Calculated properties

| crystal | symmetry | case | method | remark | mean atomic volume [Å³ per atom] | measured |
|---|---|---|---|---|---|---|
| La3In4Ge2 | C2/m | -3% biaxial strain in the (001) plane | PET-OMAD-S (machine-learned potential) | - | 26 | - |
| YInRu2O7 | Imma | - | SevenNet-l3i5 (machine-learned potential) | not the ground state | 12 | - |
| Ta2In | I4/mmm | - | DFT (r2SCAN) | - | 19 | - |
| GeO | Cmc21 | - | rVV10 | - | 16 | - |
| GeSiO4 | C2 | - | DFT-PBEsol | - | 16 | - |
| C4H4N8O2 | P21/c | uniaxial strain ε = +2.4% along [001] | r2SCAN+D3(BJ) | - | 10 | unstrained C4H4N8O2 (P21/c): volume = 10.03 Å³/atom (153 K, diffraction) |
| AgCu2Cl4 | P-42m | - | PET-MAD-S 1.6 (machine-learned potential) | - | 24 | - |
| ZrTiTa2Si4Ge4 | Pmm2 | - | DFT (r2SCAN) | - | 17 | - |
| fcc Ar | Fm-3m | at 6 GPa | HSE06+D3 | - | 25 | - |
| B6P3NSb2 | P3m1 | - | MACE-MPA-0 (machine-learned potential) | - | 13 | - |
| Co4Ni3Cu | P2/m | - | DFT-PBEsol | - | 10 | - |
| YGaI2Cl2 | P-1 | +1% isotropic strain within the (001) plane | r2SCAN+rVV10 | - | 35 | - |
| Mo2RhPt | Cmmm | - | DFT (LDA) | - | 14 | - |
| Na2Li2TiS2O2 | C2/m | - | DFT-PBEsol | - | 14 | - |
| Ca2MnGeSi2 | Fddd | - | DFT-PBE | - | 22 | - |
| TiMoCN | R3m | P = 3 GPa | PET-MAD-S 1.6 (machine-learned potential) | - | 10 | - |
| Ba6ZrO8 | Fm-3m | - | DFT-PBEsol | - | 20 | - |
| Rb2NbO3F | I4mm | - | DFT (LDA) | - | 16 | - |
| Ta4Mn | I4/m | - | OFR2 | - | 16 | - |
| VCo6Ge6 | P6/mmm | - | DFT-PBEsol | - | 12 | - |
| V3WSi2C6 | P3m1 | ordering with P3m1 symmetry, 17% of pairs unlike | MACE-MPA-0 (machine-learned potential) | - | 11 | - |
| Rb2TeSeS4 | P1 | uniaxial strain ε = -2.4% along [001] | PET-OMat-S (machine-learned potential) | - | 33 | - |
| Cs2H2SSe | P-1 | ordering with P-1 symmetry, 100% of pairs unlike | DFT (r2SCAN) | - | 32 | - |
| Ni9ZnSb2 | I4/mmm | I4/mmm order with 67% unlike pairs | DFT-PBEsol | - | 12 | - |